Calculated properties

- Ag2CuF4 [Cmce], +1% biaxial strain in the (001) plane: mTASK largest spin moment on one atom 0.746 μB
- monoclinic V5S8 [C2/m], (100)-plane biaxial strain: +1.5%: r²SCAN largest spin moment on one atom 1.980 μB, energy relative to the unstrained cell 3.898 meV/atom, mean in-plane stress, positive in tension 2.397 GPa; vs experimental value: unstrained V5S8 (C2/m): ordered moment = 1.5 μB (for V, neutron diffraction)
- rhombohedral DyCsSe2 [R-3m], with the lattice vectors of DyTlSe2: AM05+U (remark: doubtful: the cells may be in different spin or electronic states, so their differences needn't come from the stated change) largest spin moment on one atom 4.950 μB
- KCuGaF6 [C2]: HSE largest spin moment on one atom 0.837 μB, median energy of the optical transitions 18.68 eV
- orthorhombic HoSI [Pmmn]: GGA-PBEsol largest spin moment on one atom 3.743 μB
- rhombohedral RaMoF6 [R-3m]: HSE largest spin moment on one atom 1.738 μB
- monoclinic C4H16Cl4FeN2 [P21/c]: HSE06+D3(BJ) largest spin moment on one atom 3.599 μB
- triclinic MgCdCoAs2O8 [P1], (001)-plane biaxial strain: +1.6%: AM05 largest spin moment on one atom 2.585 μB